Calculated properties

CaCo<sub>2</sub>Si<sub>2</sub> in I4/mmm by PET-OMat-S (machine-learned potential) → G<sub>VRH</sub> 77.17 GPa, Young's modulus (Voigt–Reuss–Hill average) 187.6 GPa, stiffness matrix element C11 213.1 GPa, stiffness matrix element C12 71.74 GPa, stiffness matrix element C13 63.33 GPa, stiffness matrix element C33 172.8 GPa
ordered MnSe<sub>0.5</sub>Te<sub>0.5</sub> in Pmmn by SevenNet-l3i5 (machine-learned potential) (remark: not the ground state) → G<sub>VRH</sub> 28.80 GPa, Young's modulus (Voigt–Reuss–Hill average) 70.81 GPa, Poisson's ratio (Voigt–Reuss–Hill average) 0.229, v<sub>L</sub> (polycrystal) 3.705 km/s, aggregate shear-wave velocity V<sub>S</sub> 2.196 km/s, Debye temperature derived from elastic moduli 258.4 K
Ga2Al5P4As3 in R3m by PET-MAD-S 1.6 (machine-learned potential) → G<sub>VRH</sub> 44.04 GPa, Young's modulus (Voigt–Reuss–Hill average) 110.3 GPa, stiffness matrix element C11 141.1 GPa, stiffness matrix element C12 44.95 GPa, stiffness matrix element C13 35.63 GPa, stiffness matrix element C33 151.9 GPa
dry ice (CO<sub>2</sub>) by LDA → G<sub>VRH</sub> 7.28 GPa, Young's modulus (Voigt–Reuss–Hill average) 19.39 GPa, ΔE (vs. Cmce phase) -9.94 meV atom⁻¹, Poisson's ratio (Voigt–Reuss–Hill average) 0.332; vs experiment: Young's modulus = 13.12 GPa (solid, 80 K), Poisson's ratio = 0.26 (80 K)
MnCu<sub>14</sub>Ge in P4/mmm by SevenNet-l3i5 (machine-learned potential) → G<sub>VRH</sub> 31.63 GPa, Young's modulus (Voigt–Reuss–Hill average) 88.42 GPa, stiffness matrix element C11 203.0 GPa, stiffness matrix element C12 99.63 GPa, stiffness matrix element C13 132.2 GPa, stiffness matrix element C33 163.3 GPa
GdPt3Ge in P4mm, on the lattice of ScPt3Ge by PET-OMat-S (machine-learned potential) → G<sub>VRH</sub> 57.00 GPa, Young's modulus (Voigt–Reuss–Hill average) 139.2 GPa, stiffness matrix element C11 146.5 GPa, stiffness matrix element C12 74.37 GPa, stiffness matrix element C13 44.12 GPa, stiffness matrix element C33 134.8 GPa
WInO<sub>4</sub> in P-3m1 by PET-OMat-S (machine-learned potential) → G<sub>VRH</sub> 13.58 GPa, Young's modulus (Voigt–Reuss–Hill average) 35.40 GPa, stiffness matrix element C11 78.54 GPa, stiffness matrix element C12 39.15 GPa, stiffness matrix element C13 14.08 GPa, stiffness matrix element C33 27.73 GPa
Ru2PtNiSi4 in Amm2 by PET-OMat-S (machine-learned potential) → G<sub>VRH</sub> 68.64 GPa, Young's modulus (Voigt–Reuss–Hill average) 184.2 GPa, Poisson's ratio (Voigt–Reuss–Hill average) 0.342, v<sub>L</sub> (polycrystal) 5.667 km/s, aggregate shear-wave velocity V<sub>S</sub> 2.780 km/s, Debye temperature derived from elastic moduli 392.5 K
Sr3SnSe in Pm-3m by optB88-vdW → G<sub>VRH</sub> 19.86 GPa, Young's modulus (Voigt–Reuss–Hill average) 49.87 GPa, stiffness matrix element C11 87.00 GPa, stiffness matrix element C12 7.43 GPa, stiffness matrix element C44 11.98 GPa, Poisson's ratio (Voigt–Reuss–Hill average) 0.255
In2Al3As4Sb in Imm2 by PET-OMat-S (machine-learned potential) → G<sub>VRH</sub> 29.56 GPa, Young's modulus (Voigt–Reuss–Hill average) 75.28 GPa, Poisson's ratio (Voigt–Reuss–Hill average) 0.274, Vickers hardness (empirical model) 4.463 GPa, v<sub>L</sub> (polycrystal) 4.593 km/s, aggregate shear-wave velocity V<sub>S</sub> 2.564 km/s
TaV<sub>3</sub>Co<sub>4</sub>Ge<sub>4</sub> in P-1 by MACE-MPA-0 (machine-learned potential) → G<sub>VRH</sub> 70.89 GPa, Young's modulus (Voigt–Reuss–Hill average) 190.1 GPa, max. Γ phonon freq. (computed cell) 305.3 1/cm, configurational energy (Pm ordering taken as zero) -2.407 meV atom⁻¹, Poisson's ratio (Voigt–Reuss–Hill average) 0.341, v<sub>L</sub> (polycrystal) 5.720 km/s
fcc Rn, initial space group R-3m by PET-MAD-S 1.6+D3(BJ) (machine-learned potential) → G<sub>VRH</sub> 0.90 GPa, Young's modulus (Voigt–Reuss–Hill average) 2.48 GPa, stiffness matrix element C11 3.80 GPa, stiffness matrix element C12 3.18 GPa, stiffness matrix element C44 1.77 GPa, total energy with respect to the face-centered cubic phase -0.55 meV atom⁻¹
Au<sub>2</sub>CuIn in P4/mmm by PET-OMAD-S (machine-learned potential) → G<sub>VRH</sub> 9.93 GPa, Young's modulus (Voigt–Reuss–Hill average) 28.94 GPa, ΔE (vs. Pmmn phase) 30.82 meV atom⁻¹, Poisson's ratio (Voigt–Reuss–Hill average) 0.457
ScCoTiSi2 in C2/m by PET-OMat-S (machine-learned potential) → G<sub>VRH</sub> 86.05 GPa, Young's modulus (Voigt–Reuss–Hill average) 213.7 GPa, Poisson's ratio (Voigt–Reuss–Hill average) 0.242, v<sub>L</sub> (polycrystal) 7.404 km/s, aggregate shear-wave velocity V<sub>S</sub> 4.320 km/s, Debye temperature derived from elastic moduli 578.7 K
Fe5Co2Pt in R3m by MACE-MPA-0 (machine-learned potential) → G<sub>VRH</sub> 72.51 GPa, Young's modulus (Voigt–Reuss–Hill average) 193.5 GPa, stiffness matrix element C11 329.9 GPa, stiffness matrix element C12 147.5 GPa, stiffness matrix element C13 108.7 GPa, stiffness matrix element C33 365.1 GPa
TiAu<sub>4</sub> in Pnma by EAM (force field) → G<sub>VRH</sub> 26.82 GPa, Young's modulus (Voigt–Reuss–Hill average) 75.91 GPa, ΔE (vs. I4/m phase) -1.47 meV atom⁻¹, Poisson's ratio (Voigt–Reuss–Hill average) 0.415, v<sub>L</sub> (polycrystal) 3.413 km/s, aggregate shear-wave velocity V<sub>S</sub> 1.299 km/s
Ru<sub>3</sub>Ag<sub>2</sub>Co<sub>2</sub> in C2/m by MACE-MPA-0 (machine-learned potential) → G<sub>VRH</sub> 67.44 GPa, Young's modulus (Voigt–Reuss–Hill average) 177.4 GPa, Poisson's ratio (Voigt–Reuss–Hill average) 0.315, v<sub>L</sub> (polycrystal) 4.857 km/s, aggregate shear-wave velocity V<sub>S</sub> 2.523 km/s, Debye temperature derived from elastic moduli 346.7 K
CoTiAl6 in P-6m2 by MACE-MPA-0 (machine-learned potential) → G<sub>VRH</sub> 51.27 GPa, Young's modulus (Voigt–Reuss–Hill average) 134.5 GPa, stiffness matrix element C11 189.6 GPa, stiffness matrix element C12 116.7 GPa, stiffness matrix element C13 58.33 GPa, stiffness matrix element C33 226.1 GPa
CoAg<sub>3</sub>Au<sub>2</sub>Sn<sub>8</sub> in Pm by PET-OMat-S (machine-learned potential) → G<sub>VRH</sub> 14.52 GPa, Young's modulus (Voigt–Reuss–Hill average) 40.42 GPa, Poisson's ratio (Voigt–Reuss–Hill average) 0.392, v<sub>L</sub> (polycrystal) 3.069 km/s, aggregate shear-wave velocity V<sub>S</sub> 1.294 km/s, Debye temperature derived from elastic moduli 151.9 K
HfTa2Co3Zn6 in Cmm2 by PET-OMat-S (machine-learned potential) → G<sub>VRH</sub> 42.94 GPa, Young's modulus (Voigt–Reuss–Hill average) 115.2 GPa, Poisson's ratio (Voigt–Reuss–Hill average) 0.342, v<sub>L</sub> (polycrystal) 4.128 km/s, aggregate shear-wave velocity V<sub>S</sub> 2.024 km/s, Debye temperature derived from elastic moduli 276.6 K
Ta<sub>2</sub>Co<sub>3</sub>Si in P6<sub>3</sub>/mmc by MACE-MPA-0 (machine-learned potential) → G<sub>VRH</sub> 118.2 GPa, Young's modulus (Voigt–Reuss–Hill average) 307.2 GPa, stiffness matrix element C11 465.9 GPa, stiffness matrix element C12 176.6 GPa, stiffness matrix element C13 149.6 GPa, stiffness matrix element C33 418.4 GPa
Hf4AuCdC2 in P-6m2 by MACE-MPA-0 (machine-learned potential) → G<sub>VRH</sub> 60.38 GPa, Young's modulus (Voigt–Reuss–Hill average) 155.4 GPa, stiffness matrix element C11 221.0 GPa, stiffness matrix element C12 83.84 GPa, stiffness matrix element C13 73.43 GPa, stiffness matrix element C33 191.9 GPa
MnFe<sub>3</sub>Sn<sub>4</sub> in R3 by PET-OMat-S (machine-learned potential) → G<sub>VRH</sub> 29.67 GPa, Young's modulus (Voigt–Reuss–Hill average) 81.61 GPa, stiffness matrix element C11 136.5 GPa, stiffness matrix element C12 96.24 GPa, stiffness matrix element C13 89.17 GPa, stiffness matrix element C33 162.6 GPa
Li<sub>3</sub>MoO<sub>3</sub>H<sub>3</sub> in R3 by PBEsol → G<sub>VRH</sub> 24.08 GPa, Young's modulus (Voigt–Reuss–Hill average) 62.02 GPa, stiffness matrix element C11 105.8 GPa, stiffness matrix element C12 38.90 GPa, stiffness matrix element C13 23.41 GPa